| compound | symmetry | system | method | remark | result | experiment |
|---|---|---|---|---|---|---|
| Fe3Sn2 | R-3m | +3% biaxial strain in the (0001) plane, other dimensions held | PBEsol | - | mean NN distance 2.596 Å; minimum first-shell distance around Fe 2.523 Å; maximum first-shell Fe–neighbour separation r_max 2.882 Å | - |
| monoclinic Sr3Al2In4 | No. 12 | - | SG4 | - | electronic density of states near the Fermi level (within about 0.2 eV) 0.404 states/eV per atom | - |
| orthorhombic Ti3Ir2PdGaAl2 | No. 38 | - | LDA | doubtful: it includes the strain energy of another functional's geometry | E_f -0.83 eV per atom | - |
| tetragonal Pb2GeSiP4 | No. 82 | keeping the Hg2GeSiP4 lattice | r2SCAN | - | mean NN distance 2.297 Å; average distance from the Pb site to its 4 nearest neighbors 2.694 Å | - |
| orthorhombic CuCo5 | No. 65 | +1.5% biaxial strain parallel to (100) | PBEsol | - | net magnetic moment μ 1.35 μB/atom | - |
| cubic LiSbF6 | No. 225 | - | r2SCAN | - | atomic volume 14.6 Å³/atom | - |
| Ru2Cu7 | Immm | - | MACE-MPA-0 (machine-learned potential) | - | E_f 0.09 eV per atom | - |
| tetragonal AgCu2I4 | No. 111 | +1% biaxial strain parallel to (110) | PBEsol+D3(BJ) | - | theoretical band gap 0.00 eV | - |
| monoclinic C7H5P | No. 7 | at 1.5 GPa | rVV10 | doubtful: the cell isn't fully relaxed | theoretical smallest direct gap 2.808 eV | - |
| monoclinic CdHgZn2Te4 | No. 8 | +0.5% biaxial strain parallel to (001) | Stillinger-Weber (force field) | - | atomic volume 31.1 Å³/atom | - |
| orthorhombic Ba2InP2 | No. 36 | +1.5% (001) biaxial strain, out-of-plane dimension fixed | LDA | doubtful | electronic density of states near the Fermi level (within about 0.2 eV) 0.312 states/eV per atom | - |
| Be2GeSiAs4 | P1 | - | PET-OMAD-S (machine-learned potential) | - | atomic volume 19.2 Å³/atom | - |
| InTeBr | C2/m | - | HSE06+D3(BJ) | - | theoretical smallest direct gap 1.877 eV | - |
| tetragonal ScSb | No. 123 | - | OFR2 | - | atomic volume 23.1 Å³/atom | ScSb (Fm-3m): volume 24.87 Å³/atom (diffraction) |
| monoclinic Na2AgBiS4 | No. 3 | - | PBEsol | - | electronic density of states near the Fermi level (within about 0.4 eV) 0.380 states/eV per atom; energy relative to the ordered I-4 structure -93.19 meV per atom | - |
| monoclinic La2NSeF | No. 12 | - | SG4 | doubtful: it includes the strain energy of another functional's geometry | E_f -2.38 eV per atom | - |
| tetragonal CoAu6Al | No. 123 | - | PBEsol | not the ground state; doubtful | E_f 0.00 eV per atom | - |
| WSeTe | - | sheet | r2SCAN | - | mean NN distance 2.607 Å; vertical height h between the lowest and highest atoms 3.461 Å; a-axis lattice constant 3.436 Å; average distance from the W site to its 6 nearest neighbors 2.634 Å | - |
| VIn3O6 | R3 | spins alternating (10-11) planes | r2SCAN | - | largest on-site spin moment 1.802 μB | - |
| SrP2PtO6 | R-3 | on the lattice of SrB2PtO6 | r2SCAN | - | onset of the high-absorption region (α ≥ 10/μm) 2.869 eV; reflectivity at 589 nm 18.52 %; n at 589 nm 2.431; 589 nm extinction coefficient 0.405; n at 193 nm 1.758; 193 nm extinction coefficient 1.112 | - |
| AuAgF6 | P312 | - | r2SCAN | doubtful | hole effective mass (harmonic mean over directions) 1.356 m_e | - |
| monoclinic Sn4PbGe3Se2Te6 | No. 6 | - | HSE12s | - | theoretical band gap 0.38 eV | - |
| Ba2Mg4Si3GeO14 | Pm | - | r2SCAN | - | E_f -3.02 eV per atom | - |
| cubic ScHfIrCo | No. 216 | +1% biaxial strain parallel to (110) | r2SCAN | - | electronic density of states near the Fermi level (within about 0.2 eV) 0.312 states/eV per atom; average Fermi velocity 5.047 10⁵ m/s; spin polarization near E_F 69.19 %; largest on-site spin moment 1.454 μB | - |
| trigonal NaTiS2 | No. 164 | at 15 GPa | AM05 | - | electronic density of states near the Fermi level (within about 0.2 eV) 0.423 states/eV per atom; average Fermi velocity 4.341 10⁵ m/s | - |
| tetragonal Fe5Si7 | No. 107 | -1% biaxial strain parallel to (001) | TASK | - | net magnetic moment μ 0.45 μB/atom | - |
| trigonal MoCoGaC | No. 164 | - | PET-OMat-S (machine-learned potential) | - | elastic stiffness c44 96.50 GPa; Hill-averaged Poisson ratio 0.303; polycrystalline longitudinal sound velocity 5.883 km s⁻¹; isotropic aggregate V_S 3.129 km s⁻¹; Debye characteristic temperature from elastic data 454.5 K | - |
| rhombohedral Hf3Mo2C2N3 | No. 160 | - | HSE06 | - | electronic density of states near the Fermi level (within about 0.2 eV) 0.327 states/eV per atom | - |
| cubic YAgCuSn | No. 216 | - | HSE12s | - | theoretical band gap 0.00 eV | - |
| hexagonal NbRh3 | No. 194 | - | LDA | - | E_f -0.55 eV per atom | - |
| CoFe5 | Amm2 | +2.4% uniaxial strain along [100] | PBEsol | doubtful | net magnetic moment μ 0.09 μB/atom | - |
| tetragonal La3O4At | No. 123 | - | PET-MAD-S 1.6 (machine-learned potential) | - | atomic volume 21.3 Å³/atom | - |